First-principles data

According to non-SCC DFTB (tight binding), orthorhombic O$_2$Si (Imma) (+1.6% (100) biaxial strain) (remark: without LO-TO splitting) has a top zone-centre optical mode of 1219 cm-1. Experiment gives unstrained O2Si (rutile (stishovite), P42/mnm) a highest zone-centre phonon of 967 cm⁻¹ (Raman scattering).
According to EAM (force field), orthorhombic Al$_2$CuNi (Cmmm) (remark: without LO-TO splitting) has a top zone-centre optical mode of 320 cm-1.
According to PET-OMAD-S (machine-learned potential), trigonal BInN$_2$ (P3m1) (remark: without LO-TO splitting) has a top zone-centre optical mode of 1132 cm-1.
At the PBE level, tetragonal O$_6$PbSrTi$_2$ (P4mm) (remark: without LO-TO splitting) shows a top zone-centre optical mode of 773 cm-1.
At the rigid-ion Morse (force field) level, TiSi2O6 (C2) (-0.75% biaxial strain in the (001) plane) (remark: without LO-TO splitting) shows a top zone-centre optical mode of 1034 cm-1.
At the GFN1-xTB (tight binding) level, orthorhombic ordered Si$_{0.5}$Ge$_{0.5}$ (Pmm2) (+3% (001) biaxial strain) (remark: without LO-TO splitting) shows a top zone-centre optical mode of 399 cm-1. Measurements on Si0.5Ge0.5 (diamond-type random alloy, Fd-3m) find a highest zone-centre phonon of 490 cm⁻¹ (film, 300 K, Raman scattering).
At the PET-MAD-S 1.6 (machine-learned potential) level, trigonal C$_2$SiTi (P3m1) (remark: without LO-TO splitting) shows a top zone-centre optical mode of 785 cm-1.
According to vdW-DF, rhombohedral PtS$_8$Sn$_3$ (R$\bar{3}$m) (remark: without LO-TO splitting) has a top zone-centre optical mode of 308 cm-1.
According to PBEsol, cubic ordered Ga$_{0.25}$Al$_{0.75}$N (P$\bar{4}$3m) (-3% (001) biaxial strain, out-of-plane dimension fixed) (remark: without LO-TO splitting) has a top zone-centre optical mode of 760 cm-1.
According to PET-MAD-S 1.6 (machine-learned potential), Sb2Se8I (I422) (remark: without LO-TO splitting) has a top zone-centre optical mode of 195 cm-1.
At the PBEsol level, hexagonal In$_3$RbSe$_2$ (P6/mmm) (remark: without LO-TO splitting) shows a top zone-centre optical mode of 146 cm-1.
According to PBE, TiCo2Al (P4/mmm) (remark: without LO-TO splitting) has a top zone-centre optical mode of 385 cm-1.
At the MACE-MPA-0 (machine-learned potential) level, trigonal Ge$_5$Si$_5$Sn$_2$ (P3m1) (remark: without LO-TO splitting) shows a top zone-centre optical mode of 387 cm-1.
At the PBEsol level, GaAlNP (P3m1) (+1% uniaxial strain along [0001]) (remark: without LO-TO splitting) shows a top zone-centre optical mode of 534 cm-1.
At the r2SCAN level, MoO3 (Pm-3m) (on the lattice of ReO3) (remark: without LO-TO splitting) shows a top zone-centre optical mode of 546 cm-1. Measurements on unstrained MoO3 (Pnma) find a highest zone-centre phonon of 996 cm⁻¹ (298 K, b_u Mo-O stretch, infrared).
According to PET-OMat-S (machine-learned potential), SnCdSSe (Pmm2) (remark: without LO-TO splitting) has a top zone-centre optical mode of 208 cm-1.
At the PBEsol level, cubic F$_6$InNa$_3$ (Fm$\bar{3}$m) (remark: without LO-TO splitting) shows a top zone-centre optical mode of 542 cm-1.
At the SevenNet-l3i5+D3(BJ) (machine-learned potential) level, wurtzite CdTe (+1.6% (0001) biaxial strain) (remark: without LO-TO splitting) shows a top zone-centre optical mode of 142 cm-1. Measurements on unstrained CdTe (F-43m) find a highest zone-centre phonon of 141 cm⁻¹ (Raman scattering).
According to r2SCAN, wurtzite CdS (P6$_3$mc) (remark: without LO-TO splitting) has a top zone-centre optical mode of 297 cm-1. As measured, CdS (F-43m) has a highest zone-centre phonon of 246 cm⁻¹ (film, 4.1 nm, 100 K, in situ resonant Raman).
At the PBE level, GaAlP2 (P-4m2) (remark: without LO-TO splitting) shows a top zone-centre optical mode of 423 cm-1.
At the PET-OMat-S (machine-learned potential) level, WMoO6 (P4/mmm) (remark: without LO-TO splitting) shows a top zone-centre optical mode of 910 cm-1.
At the CHGNet 0.3.0 (machine-learned potential) level, tetragonal NiW (P4/mmm) (+1.6% (001) biaxial strain) (remark: without LO-TO splitting) shows a top zone-centre optical mode of 217 cm-1.
According to PBEsol, hexagonal GaInO$_3$ (P6$_3$/mmc) (under 1.5 GPa) (remark: without LO-TO splitting) has a top zone-centre optical mode of 657 cm-1.
At the GFN1-xTB (tight binding) level, GeSi5 (I-4m2) (at 4 GPa) (remark: without LO-TO splitting) shows a top zone-centre optical mode of 475 cm-1.